First-principles data

When C4 Si3 Sn1 (space group Amm2) (-1.6% uniaxial strain along [100]) is calculated with PBEsol, the hole mass (harmonic mean over directions) is 0.462 m_e, the energy relative to the unstrained cell is 3.618 meV/atom and the uniaxial stress, positive in tension is -6.213 GPa.
We ran PBEsol on elpasolite Cs2LiLaCl6 (+2.25% shear strain between [001] and [110]) (remark: without LO-TO splitting) and found that its top optical phonon is 275 cm⁻¹.
We ran CHGNet 0.3.0 (machine-learned potential) on C1 N2 Ti2 V1 (space group C2/m) (-1% biaxial strain in the (100) plane) and found that its volume is 9.4 Å³ per atom.
We ran SCAN on BaAlSiH (space group P3m1) (-2.4% biaxial strain in the (0001) plane) and found that its calculated smallest direct gap is 1.503 eV.
We ran HSE06@PBE on a 2D slab of S1 Se1 Zr1 (+0.5% biaxial strain in its plane) (remark: doubtful) and found that its electron affinity is 4.70 eV.
We ran MACE-MPA-0 (machine-learned potential) on half-Heusler ScPdSb (space group F-43m) and found that its volume is 21.5 Å³ per atom.
We ran HSE06 on Hf1 O8 Ti1 Zr2 (space group I-42m) (+1.5% biaxial strain in the (110) plane) and found that its calculated band gap is 5.02 eV.
We ran AM05 on Ge3 S2 Se1 (space group P-3m1) and found that its volume is 20.4 Å³ per atom.
We ran LDA on Br3 Cl3 Ge2 Na2 (space group P-4m2) and found that its volume is 28.1 Å³ per atom.
We ran PBEsol on C4 Ge1 Sn5 (space group Imm2) and found that its energy of formation is 0.73 eV per atom.
When Ga1 Se1 (space group P-6m2) (+2.4% uniaxial strain along [11-20]) is calculated with PBE+D3(BJ), the calculated smallest direct gap is 0.555 eV. In experiments on unstrained Ga1 Se1 (2H epsilon layered hexagonal, P-6m2), the smallest direct gap is 2.02 eV (300 K, optical absorption).
When 3C-SiC (space group F-43m) is calculated with PBE0@PBE, the calculated band gap is 2.89 eV. In experiments on SiC (F-43m), the band gap is 2.42 eV (cubic).